ordered GaTe0.5Se0.5 (space group P-6m2) by HSEsol -> computed widest gap near the Fermi level 0.870 eV, computed gap between filled and empty levels 0.870 eV; vs observed: GaTe0.5Se0.5 (alloy, monoclinic, C2/m): band gap 1.8 eV (nanostructure, photoluminescence)
1T-SnS2 by vdW-DF-C09 -> computed widest gap near the Fermi level 1.296 eV, computed gap between filled and empty levels 1.296 eV; vs observed: band gap 2.17 eV
MoO3-II (space group P21/m) by rVV10 -> computed widest gap near the Fermi level 1.857 eV, computed gap between filled and empty levels 1.857 eV; vs observed: MoO3 (Pnma): band gap 3.1 eV (n-type)
Si4CGe3 (space group Pmm2), Sn substituting for C, 1 in 4 by PBE0-1/3+SOC -> computed widest gap near the Fermi level 1.495 eV, computed gap between filled and empty levels 1.495 eV